When cesium metaarsenite (CsAsO$_{2}$) [P6$_{3}$/mmc, #194] is calculated with PBEsol, the density is 6.054 g/cm³, the mean distance to the nearest neighbour is 2.420 Å, the lattice constant a is 3.405 Å, the lattice constant c is 13.10 Å and the mean distance from the As site to its 6 nearest neighbours is 2.245 Å.
When B$_{6}$AlSb$_{7}$ [R3, #146] is calculated with PBE, the density is 5.657 g/cm³, the mean distance to the nearest neighbour is 2.310 Å, the lattice constant a is 10.12 Å, the lattice constant c is 9.384 Å and the mean distance from the B site to its 4 nearest neighbours is 2.308 Å.
We ran r2SCAN on CdSO₄ (cadmium(II) sulfate) [Cmcm, no. 63] and found that its density is 4.729 g/cm³, its mean distance to the nearest neighbour is 1.607 Å, its lattice constant a is 6.788 Å, its lattice constant b is 6.315 Å, its lattice constant c is 6.831 Å and its mean distance from the Cd site to its 8 nearest neighbours is 2.436 Å. In the lab, CdSO4 (orthorhombic, Pmn21) shows a density of 4.691 g/cm³.
We ran PBEsol on Sc$_{3}$NiC$_{4}$ [Immm, #71] and found that its density is 4.624 g/cm³, its mean distance to the nearest neighbour is 1.862 Å, its lattice constant a is 3.413 Å, its lattice constant b is 4.326 Å, its lattice constant c is 11.75 Å and its mean distance from the Ni site to its 4 nearest neighbours is 2.039 Å. In the lab, it shows a = 3.411, b = 4.391, c = 11.923 Å (single crystal, single-crystal X-ray diffraction, on the paper's own axes).
When Y$_{3}$Sc$_{2}$AlN$_{6}$ [P3m1, #156] is calculated with PBE, the density is 5.132 g/cm³, the mean distance to the nearest neighbour is 2.306 Å, the lattice constant a is 3.301 Å, the lattice constant c is 16.03 Å and the mean distance from the Al site to its 6 nearest neighbours is 2.209 Å.
When K$_{4}$LiGaF$_{8}$ [C2/m, #12] is calculated with PBE, the density is 2.869 g/cm³, the mean distance to the nearest neighbour is 2.169 Å, the lattice constant a is 13.98 Å, the lattice constant b is 3.993 Å, the lattice constant c is 8.385 Å and the β of the conventional cell is 107.7 °.
When Ge$_{3}$TiO$_{8}$ [P2/m, #10] is calculated with PBEsol, the density is 5.632 g/cm³, the mean distance to the nearest neighbour is 1.899 Å, the lattice constant a is 4.480 Å, the lattice constant b is 2.891 Å, the lattice constant c is 8.963 Å and the β of the conventional cell is 90.08 °.
We ran PBEsol on YAl$_{3}$O$_{6}$ [R3, #146] and found that its density is 4.564 g/cm³, its mean distance to the nearest neighbour is 1.911 Å, its lattice constant a is 5.035 Å, its lattice constant c is 13.22 Å and its mean distance from the Y site to its 6 nearest neighbours is 2.288 Å.
When γ-Si3N4 [Fd-3m] is calculated with PBEsol, the density is 4.019 g/cm³, the mean distance to the nearest neighbour is 1.805 Å, the lattice constant a is 7.740 Å and the shortest distance from Si to another atom is 1.775 Å. Experimentally, it has a density of 4 g/cm³ (γ) and a = 7.735 Å (cubic spinel (c-Si3N4), 300 K, synchrotron x-ray powder diffraction).
We ran PBE on CuAlO2 [P3m1] and found that its density is 4.445 g/cm³, its mean distance to the nearest neighbour is 1.838 Å, its lattice constant a is 3.077 Å, its lattice constant c is 5.582 Å and its mean distance from the Al site to its 4 nearest neighbours is 1.829 Å. As measured, CuAlO2 (delafossite, R-3m) has a density of 5.06 g/cm³.
When La$_{2}$Pd$_{2}$GaAs [Imm2, #44] is calculated with PBEsol, the density is 7.873 g/cm³, the mean distance to the nearest neighbour is 2.710 Å, the lattice constant a is 4.097 Å, the lattice constant b is 4.196 Å, the lattice constant c is 15.59 Å and the mean distance from the Pd site to its 3 nearest neighbours is 2.499 Å.
We ran PBEsol on LiCaHGeO4 [P21] and found that its density is 3.386 g/cm³, its mean distance to the nearest neighbour is 1.631 Å, its lattice constant a is 5.418 Å, its lattice constant b is 6.677 Å, its lattice constant c is 5.422 Å and its β of the conventional cell is 112.6 °.
We ran PBE on Sn$_{2}$ZnSeTe$_{2}$ [P3m1, #156] and found that its density is 5.734 g/cm³, its mean distance to the nearest neighbour is 2.836 Å, its lattice constant a is 4.326 Å, its lattice constant c is 11.38 Å and its mean distance from the Zn site to its 6 nearest neighbours is 3.059 Å.
We ran PBEsol on potassium fluoride (KF) [Fm$\bar{3}$m, #225] (-1% [001] uniaxial strain) and found that its density is 2.595 g/cm³, its mean distance to the nearest neighbour is 2.628 Å, its shortest distance from K to its first shell of neighbours is 2.628 Å, its longest distance from K to its first shell of neighbours is 2.659 Å and its mean transverse strain is 0.173 %. Experiment gives unstrained KF (NaCl type, Fm-3m) a density of 2.48 g/cm³ (293 K).
When PbZnSeTe [P3m1, #156] is calculated with LDA, the density is 6.537 g/cm³, the mean distance to the nearest neighbour is 2.632 Å, the lattice constant a is 4.062 Å, the lattice constant c is 8.517 Å and the mean distance from the Zn site to its 4 nearest neighbours is 2.500 Å.
We ran PBE on TiNb$_{5}$ [P2/m, #10] and found that its density is 7.894 g/cm³, its mean distance to the nearest neighbour is 2.819 Å, its lattice constant a is 2.844 Å, its lattice constant b is 4.626 Å, its lattice constant c is 8.192 Å and its β of the conventional cell is 90.95 °.